{"formula": "Se2TaTe2W", "sg": "P-6m2", "xc": "DFT (PBE)", "density of states N(E) averaged over approximately EF ± 0.2 eV [states/eV per atom]": 0.521}
{"formula": "B2 AuLi", "xc": "DFT (PBE)", "V/N [Å3/atom]": 15.2}
{"formula": "fluorite O2Zr", "xc": "DFT (PBE)", "V/N [Å3/atom]": 11.2, "observed": "volume 11.34 Å³/atom (diffraction)"}
{"formula": "YSc2In2N5", "sg": "R3m", "case": "+0.8% biaxial strain in the (0001) plane", "xc": "PET-OMat-S (machine-learned potential)", "strain energy [meV per atom]": 1.928, "half-trace of the in-plane stress tensor (compression negative) [GPa]": 2.988}
{"formula": "O3-CoNaO2", "sg": "R-3m", "case": "-4.5% [0001] uniaxial strain, lateral dimensions fixed", "xc": "DFT (PBEsol)", "mean nearest-neighbour (NN) spacing [angstrom]": 1.998, "minimum first-shell coordination distance d_min of Na [angstrom]": 2.251, "longest Na bond length in the first coordination shell [angstrom]": 2.251}
{"formula": "AlAs2Ga", "sg": "Cm", "xc": "SevenNet-l3i5+D3(BJ) (machine-learned potential)", "energy relative to the Cm ordering [meV per atom]": -1.440}
{"formula": "CdSSeZn", "sg": "Pmm2", "xc": "HSE06@PBE", "calculated direct band gap [eV]": 1.760, "observed": "Cd0.5Zn0.5S0.5Se0.5 (wurtzite, P63mc): band gap 2.43 eV (film, 300 K, optical transmission)"}
{"formula": "O2PbSeSn", "sg": "I4mm", "xc": "PBE+D3(BJ)", "density of states N(E) averaged over approximately EF ± 0.2 eV [states/eV per atom]": 0.429}
{"formula": "AsCaPRu2", "sg": "I4mm", "xc": "MACE-MPA-0 (machine-learned potential)", "lowest Γ-point phonon frequency excluding acoustic modes (imaginary reported as negative) [cm-1]": 118.0}
{"formula": "MoNi", "sg": "P4/mmm", "xc": "DFT (PBE)", "elastic Debye temperature θD [K]": 423.3}
{"formula": "Bi2Se2Te", "case": "sheet", "xc": "DFT (PBEsol)", "remark": "doubtful", "ionisation energy [eV]": 5.92}
{"formula": "Cl8ScTa", "sg": "P2", "case": "biaxially strained by -1% in the (001) plane", "xc": "PBE+D3(BJ)", "lattice parameter a [angstrom]": 6.069, "mass per unit volume [g/cm^3]": 3.226, "mean nearest-neighbour (NN) spacing [angstrom]": 2.340, "minimum first-shell coordination distance d_min of Cl [angstrom]": 2.258, "longest Cl bond length in the first coordination shell [angstrom]": 2.535, "out-of-plane strain ε⊥ for the (001) orientation [%]": 0.403}
{"formula": "AgO2", "sg": "Cmcm", "xc": "PBE+D3(BJ)", "density of states N(E) averaged over approximately EF ± 0.2 eV [states/eV per atom]": 0.685}
{"formula": "Cd6S3Se2Te", "sg": "Cm", "xc": "HSE06@PBE", "calculated direct band gap [eV]": 1.220}
{"formula": "HfN4NbTa2", "sg": "P3m1", "case": "P3m1 site ordering, fraction of unlike pairs = 20%", "xc": "DFT-LDA", "calculated electronic band gap [eV]": 0.00}
{"formula": "Ge6SeTe5", "sg": "Cm", "case": "biaxially strained by +2% in the (001) plane", "xc": "WC", "calculated direct band gap [eV]": 0.669}